Calculated properties

tetragonal La$_{4}$PbSb$_{2}$ [I$\bar{4}$2d, tetragonal], biaxially strained by +2.4% in the (001) plane / SCAN (remark: doubtful: the average over energy may be far from the value at the Fermi level itself, and can even change the other way) / DOS within ~0.4 eV of E$_{F}$ 0.815 states/eV per atom
rhombohedral Hf$_{2}$ZrSnS$_{8}$ [R3m, rhombohedral] / PBE / DOS within ~0.4 eV of E$_{F}$ 0.319 states/eV per atom
monoclinic NbTi$_{3}$O$_{8}$ [P2/m, monoclinic], under +4.5% shear between [010] and [001] / WC (remark: doubtful) / DOS within ~0.4 eV of E$_{F}$ 0.334 states/eV per atom
spinel FeCr2S4 [Fd-3m] / rev-vdW-DF2 / DOS within ~0.4 eV of E$_{F}$ 0.496 states/eV per atom / spin polarization near E$_{F}$ 87.76 % / highest spin magnetic moment among all atomic sites 3.038 μB [experiment: ordered moment 3.69 μB (for Fe, 4 K, neutron powder diffraction)]